Computed values

1. ScCo4Bi (space group F-43m): DFT-r2SCAN max. atomic moment 1.76 Bohr magnetons, net magnetization 0.81 T, magnitude of the spin polarisation of the Fermi-level density of states 99 %, E(lowest non-FM order) − E(FM) 44 meV per magnetic atom
2. Rb$_{3}$Ac$_{2}$AuS$_{4}$ (space group R$\bar{3}$m): DFT-HSE06 calculated smallest valence-to-conduction band separation at the same k-point 3.17 eV, calculated E$_{g}$ (with SOC) 3.02 eV
3. HfNi$_{3}$ (10$\bar{1}$0) surface (space group P6$_{3}$/mmc), no spin: DFT-r2SCAN work function 4.02 eV
4. La3NbO7 (space group Cmcm): DFT-HSE06 calculated smallest valence-to-conduction band separation at the same k-point 4.47 eV
5. ordered Hf$_{0.5}$Ti$_{0.5}$O$_{2}$ (space group I4$_{1}$/amd): DFT-r2SCAN optical dielectric constant calculated with r2SCAN 4.62
6. cubic barium difluoride: DFT-HSE06 calculated electronic band gap 8.76 eV; vs measured: band gap = 10.6 eV (probably a direct gap, at 298 K, by two-photon absorption)
7. Na$_{8}$CaZnW$_{2}$N$_{8}$ (space group C2): DFT-HSE06 heat of formation -0.38 eV/atom
8. CsAu3S2 (space group P-3m1), (0001) surface: r²SCAN+rVV10 surface energy γ 0.28 J/m2
9. beryllium silicon nitride (space group P4$_{1}$2$_{1}$2): GW (G0W0@r²SCAN) calculated electronic band gap 7.32 eV
10. Ca3Y3ScAl6Sn3O24 (space group R-3c), neutral O vacancy, O-rich: r²SCAN+rVV10 energy of formation 5.64 eV
11. Ni$_{4}$GaSi$_{7}$ (space group P$\bar{4}$3m): DFT-PBEsol density 5.29 g/cm3, decomposition energy (negative if stable) -8 meV/atom, total DOS at the Fermi energy 0.24 per eV per atom
12. TiNbAl (space group I4mm): DFT-PBEsol net magnetization 0.00 μB/atom
13. LiAl$_{2}$TaW$_{2}$N$_{6}$ (space group C222$_{1}$): DFT-r2SCAN calculated electronic band gap 0.95 eV
14. HgZn4Te5 (space group R3m): an optimally tuned hybrid (PBE-based) tuned short-range Hartree–Fock exchange fraction 29.5 %, quadratic spread of the Wannier function used to tune the functional 4.88 Å²
15. Gd15MgTi15SiO48 (space group P1): r²SCAN+U density 6.93 g/cm3, decomposition energy (negative if stable) 26 meV/atom
16. Hf$_{3}$TaMo$_{4}$C$_{8}$ (space group P6$_{3}$/mmc): DFT-r2SCAN volume per atom 11.1 Å³ per atom
17. Ca5Tb4Ge10 (space group Cmmm): DFT-r2SCAN volume per atom 23.4 Å³ per atom
18. V4SiSb2 (space group I4/mcm): DFT-PBEsol modulus of rigidity (G) 86 GPa, E-modulus 213 GPa
19. Cu$_{3}$MoAsSe$_{3}$ (space group Cmc2$_{1}$), elements: metals: DFT-r2SCAN (remark: another defect is cheaper) ΔE for the lowest-energy site swap of two unlike atoms 2.56 eV
20. ordered Mg$_{0.4}$Cd$_{0.2}$Zn$_{0.4}$S (space group Pm): DFT-r2SCAN net magnetization 0.00 μB/atom
21. Lu$_{2}$Sc$_{3}$O$_{7}$ (31$\bar{1}$) surface (space group C2/m): DFT-r2SCAN surface energy γ 1.29 J/m2
22. Hf$_{7}$N (0001) surface (space group P6$_{3}$/mmc): DFT-r2SCAN surface energy γ 1.94 J/m2
23. Dy3Sc2Ga3O12 (space group Ia-3d): DFT-r2SCAN (remark: 4f moments left out) net magnetization 0.00 μB/atom
24. ordered In$_{0.5}$Al$_{0.5}$S (space group I4/mcm): r²SCAN+rVV10 density 3.76 g/cm3, decomposition energy (negative if stable) 80 meV/atom, cohesive energy of the solid 4.06 eV/atom
25. Sc$_{2}$Fe$_{3}$Al (space group P6$_{3}$/mmc): DFT-r2SCAN density 5.15 g/cm3, decomposition energy (negative if stable) 10 meV/atom, cohesive energy of the solid 4.53 eV/atom, total DOS at the Fermi energy 0.67 per eV per atom
26. GdMnSc30Te16S32 (space group Pmm2): r²SCAN+rVV10 heat of formation -1.89 eV/atom
27. Zn$_{3}$BeO$_{4}$ (120) surface (space group Pmn2$_{1}$): DFT-r2SCAN surface energy γ 1.20 J/m2
28. CeHf$_{2}$ON$_{3}$ (space group Pnma): DFT-r2SCAN net magnetization 0.00 μB/atom
29. Bi8Ga14ZrRuO36 (space group P2): r²SCANh calculated E$_{g}$ (with SOC) 1.63 eV, density 7.14 g/cm3, decomposition energy (negative if stable) 24 meV/atom
30. Gd$_{3}$In$_{5}$ (110) surface (space group Cmcm): DFT-r2SCAN work function 3.88 eV
31. BeZn5P4 (space group Pmmn): DFT-r2SCAN calculated electronic band gap 0.78 eV
32. β′-diarsenic tritelluride: r²SCAN+D4 bulk modulus B$_{0}$ 24 GPa; vs measured: As2Te3 (C2/m): bulk modulus = 24 GPa (powder, high-pressure X-ray diffraction)